First-principles data

Q: What does r²SCANh give for BaHgO2 [P6322]?
A: The theoretical least direct gap is 3.72 eV, the density is 7.28 g/cm³ and the energy above competing phases is 52 meV/atom.

Q: What does DFT-r2SCAN give for CaAuSi [P-6m2] (no spin)?
A: The bulk modulus is 69 GPa.

Task: estimate the DFT-r2SCAN result for MoFeSi (molybdenum iron silicide) [Pnma].
Answer: volume 13.1 Å³ per atom

Task: estimate the DFT-r2SCAN result for the Sc-Cu-Ga compound Sc2CuGa3 [I-42d].
Answer: volume 18.6 Å³ per atom

Task: estimate the r²SCAN+U result for kieserite-type FeSO4·H2O.
Answer: density 3.07 g/cm³ and energy above competing phases -25 meV/atom
As measured, it has a density of 2.97 g/cm³ (monoclinic).

Q: What does r²SCAN+U+rVV10 give for Co2TiO4 [Cmmm]?
A: The magnetic moment is 0.00 μB per atom.

Task: estimate the DD-r²SCANH with spin-orbit coupling result for RbAl(SO4)2 (rubidium aluminium sulfate) [P-3m1].
Answer: theoretical band gap 10.58 eV

Q: What does r²SCAN+rVV10 give for WSe2 (tungsten diselenide) [P-6m2]?
A: The theoretical band gap is 1.46 eV.
As measured, WSe2 (P-6m2) has an optical gap of 1.66 eV (film, 1 layer, 300 K, micro-photoluminescence).

Task: estimate the r²SCAN+rVV10 result for LiInSe2 [Pna21].
Answer: formation energy -1.03 eV per atom

Task: estimate the DFT-r2SCAN result for Ti2NiP2 (titanium nickel phosphide) [Cmc21].
Answer: magnetic moment 0.00 μB per atom

Task: estimate the DFT-PBEsol result for RbNaBe2F6 (rubidium sodium beryllium fluoride) [C2/c].
Answer: magnetic moment 0.00 μB per atom

Task: estimate the DFT-r2SCAN result for NaMoN2 [R3m] (remark: the magnetic order is undecided).
Answer: largest atomic moment 0.21 μB, magnetisation 0.13 T, size of the spin polarisation at Fermi level 50 % and lead of parallel spins over the best other order 0.0 meV per magnetic atom

Task: estimate the DFT-r2SCAN result for GdAu [Immm].
Answer: shear modulus 23.1 GPa and Young's modulus 63.5 GPa

Task: estimate the DFT-r2SCAN result for ScMnGa5 [P4/mmm].
Answer: largest atomic moment 2.89 μB, magnetisation 0.00 T, size of the spin polarisation at Fermi level 0.0 % and lead of parallel spins over the best other order -35.9 meV per magnetic atom

Task: estimate the DD-r²SCANH with spin-orbit coupling result for BaP2N4 [P6322].
Answer: excess of the least direct gap over the band gap by DD-r2SCANH 0.16 eV

Task: estimate the DFT-PBE result for BiOBr [C2/m].
Answer: density 7.02 g/cm³, energy above competing phases 67 meV/atom and cohesive energy 3.40 eV/atom
As measured, BiOBr (tetragonal, P4/nmm) has a density of 8.082 g/cm³ (288 K).